BaGa2Te4 (Fddd) by r²SCAN+rVV10 -> cell volume per atom 35.2 Å³/atom
ScZr4Co2Ni3Sn5(100) slab (C2) by r²SCAN -> surface energy γ 1.81 J m-2
Ca3AlGe2(102) slab (Pnma) by r²SCAN -> surface energy γ 0.75 J m-2
Zr4V4Ge3Si (P4mm) by r²SCAN -> bulk modulus K 135 GPa
BaCuGe(201) slab (Pnma) by r²SCAN -> work function φ 2.40 eV
Zn2Ni3O8 (R-3m) by r²SCAN+U -> cell volume per atom 9.9 Å³/atom
LiCdZn7GaSe2S8 (P21) by r²SCAN -> bulk modulus K 65 GPa
Nb7N9 (P3121) by r²SCAN -> cell volume per atom 11.4 Å³/atom
CeMgZr3N6 (Cmc21), (001) surface by r²SCAN (remark: may be polar) -> surface energy γ 1.40 J m-2
Ce2Ni4Al3(021) slab (Cmce), treated as non-magnetic by r²SCAN -> work function φ 2.95 eV
Bi2In3O4F7 (Aem2) by r²SCAN+rVV10 -> formation energy -2.32 eV per atom
Ac2MgGeO6 (R32) by HSE06 -> theoretical bandgap energy 3.88 eV
Y6AgBi2 (P-62m) by r²SCAN -> magnetization M 0.61 μB/atom
monoclinic barium bismuthate(110) slab (C2/m) by r²SCAN+rVV10 -> surface energy γ 0.84 J m-2
Mg3CrV4P16O48 (P2) by r²SCAN+U (remark: the magnetic order is undecided) -> maximum magnetic moment on an individual atom 3.14 Bohr magnetons, μ_0M_s 0.11 T, energy change from FM to the most stable non-FM ordering -5.9 meV per magnetic atom
Sc13Hf15N29 (R3m) by r²SCAN+rVV10 -> magnetization M 0.00 μB/atom
TlSrHfSbO6 (F-43m) by r²SCAN -> electron effective mass for density of states calculations 0.89 m₀, hole DOS mass 6.45 m₀, minimum interband spacing to the next-higher band over near-edge electron states 1.75 eV, m*_e along the lightest axis 0.44 m₀, electron effective mass in the heaviest direction 0.44 m₀, abs(E_c↑ − E_c↓) 0.00 eV
MnFe2B (Pnma), (021) surface by r²SCAN -> surface energy γ 2.65 J m-2
IrB (Cmcm) by r²SCAN -> cell volume per atom 11.5 Å³/atom
NaCdAlF6 (P6322) by r²SCAN+rVV10 -> density ρ 4.12 g/cm^3, decomposition energy ΔE_d (compound minus competing phases) 50 meV per atom, cohesive energy per atom 4.51 eV per atom
Pb26NiS27 (R3m) by r²SCANh -> density ρ 7.43 g/cm^3
YZr2O5Cl(0001) slab (P-3m1) by r²SCAN+rVV10 -> surface energy γ 0.12 J m-2
HfSi2N4 (P-3m1) by HSE06 -> theoretical smallest direct gap 2.69 eV, theoretical band gap in the presence of spin-orbit coupling 2.08 eV
NaLi2CaAlSiN4 (Pc) by DD-r²SCANH -> theoretical bandgap energy 5.62 eV
Nb2Ge (Pnma) by PBEsol -> formation energy -0.50 eV per atom
Ca3Ni2Ge2Se3(001) slab (I4/mmm) by r²SCAN (remark: on the Ge side of (001), O next to Ge, H to Ge and Ni) -> E_a(H2O(g) dissociative adsorption, r2SCAN) 0.83 eV, activation barrier E_a for H2O(ads) dissociation calculated with the r2SCAN functional 1.00 eV, transition-state (TS) energy for H2O splitting at the r2SCAN level 0.83 eV
Zr3NiSi3 (C2/m) by r²SCAN -> bulk modulus K 159 GPa
LiPa3O8 (I4/mmm) by r²SCAN -> self-trapped hole (STH) binding energy 0.19 eV, depth of the in-gap state of the self-trapped hole 0.66 eV
Li4ZnWO6 (C2/m) by HSE06 -> formation energy -2.08 eV per atom
Pb2Cu2S2F3 (P4/nmm) by r²SCAN -> density ρ 7.01 g/cm^3, decomposition energy ΔE_d (compound minus competing phases) 73 meV per atom, cohesive energy per atom 3.81 eV per atom, density of states at the Fermi level 0.46 per eV per atom
ZrTaS(001) slab (P4/nmm) by r²SCAN+rVV10 -> surface energy γ 0.43 J m-2
lanthanum borate (R-3c) by r²SCAN+rVV10 -> cell volume per atom 13.9 Å³/atom; vs lab value: LaBO3 (Pnma): volume = 12.52 Å³/atom (diffraction)